crystal	space group	functional	average volume per atom [Å^3/atom]	expt.
AcNiPb	P-6m2	DFT-r2SCAN	27.3	-
CuInGeSiAs4	I-4	DFT-r2SCAN	22.8	-
Ta$_2$MgK$_2$O$_7$	No. 166	DFT-r2SCAN	19.4	-
Sr3Pb	I-42m	r²SCAN+rVV10	43.1	-
Ta$_2$PbTe$_4$	No. 166	r²SCAN+rVV10	28.1	-
SnIn$_2$MgAs$_4$	No. 121	r²SCAN+rVV10	27.7	-
SrLu2Al2O7	Ima2	DFT-r2SCAN	14.1	-
Ba2Sc2Pb2O	I4/mmm	DFT (LDA)	26.2	-
MoBeY$_2$O$_7$	No. 8	DFT-r2SCAN	13.7	-
MoScC$_2$	No. 194	DFT-r2SCAN	11.1	-
Cu$_2$Li$_5$Si$_2$	No. 164	r²SCAN+rVV10	13.2	-
AlScCO	No. 166	DFT-r2SCAN	11.6	volume 11.55 Å³/atom (293 K, diffraction)
Pt4B3	P-3m1	DFT-r2SCAN	11.9	-
TlRhCs$_2$H$_6$	No. 225	DFT-HSE06	17.1	-
ZnBeSc$_2$	No. 225	DFT-r2SCAN	17.3	-
PtThTe	I4/mmm	DFT-r2SCAN	26.4	-
PbGeS3	Cc	DFT-r2SCAN	27.8	-
ordered Mg$_{0.5}$Zn$_{0.5}$Ni	No. 139	DFT-r2SCAN	12.4	-
ZnSiSbAs	No. 24	r²SCAN+rVV10	24.1	-
BAsH4	Amm2	r²SCAN+rVV10	10.8	-
MoTiH$_4$	No. 123	DFT-PBEsol	6.9	-
BiSrI	No. 139	r²SCAN+rVV10	35.0	-
ScLiRb$_2$Cl$_6$	No. 225	r²SCAN+rVV10	25.0	-
TaYC$_2$	No. 166	DFT-PBEsol	12.8	-
CsInC$_2$O$_6$	No. 167	DFT-r2SCAN	15.2	-
TlAuC$_4$N$_4$	No. 88	DFT-r2SCAN	19.3	-
SrLiP	No. 194	DFT-r2SCAN	22.2	-
Na$_2$BaMgP$_2$O$_8$	No. 164	DFT-HSE06	12.3	Na2BaMgP2O8 (P-3): volume 12.17 Å³/atom (diffraction)
Na3Li2ReO6	C2/m	DFT-r2SCAN	10.4	-
SnInSeCl	No. 129	vdW-DF3-opt2	29.3	-
InKCl$_2$	No. 63	r²SCAN+rVV10	29.3	-
HfTaZn4	P-6m2	DFT-r2SCAN	15.3	-